DFT results

With RPBE, we obtain for AgGaSSe (No. 156) (lattice fixed to that of InGaSSe) a density of states within about 0.2 eV of the Fermi energy of 0.401 states/eV per atom.
Calculations on beta-quartz germanium(IV) oxide with PBEsol yield a cell volume per atom of 16.4 Å³/atom. In the lab, GeO2 (P42/mnm) shows a volume of 9.23 Å³/atom (diffraction).
With optB88-vdW, we obtain for magnesium chromate(VI) (MgCrO4) (No. 63) (ε_[001] = -1%, uniaxial) a reciprocal of the direction-averaged inverse hole effective mass of 2.082 mₑ.
Calculations on Ga3AsSb2 (No. 119) (under biaxial strain of -1.5% in the (001) plane) with PBEsol yield a mean in-plane stress σ∥ (positive = tensile) of -1.455 GPa.
Calculations on KTiH3 (No. 221) with PBE (remark: not the ground state) yield a cell volume per atom of 12.7 Å³/atom.
Calculations on a two-dimensional crystal of carbon (C) (uniaxially strained in-plane by +4.8%, normal to a shortest lattice vector) with PBE yield a lowest Γ-point phonon frequency excluding acoustic modes (imaginary reported as negative) of 868.4 cm⁻¹.
Calculations on a sheet of VSeTe with PW91 yield a magnetic moment of 0.32 μ_B/atom.
With PBEsol, we obtain for ScGaO3 (R32) (remark: doubtful: it includes the strain energy of another functional's geometry) a formation enthalpy of -2.73 eV atom⁻¹.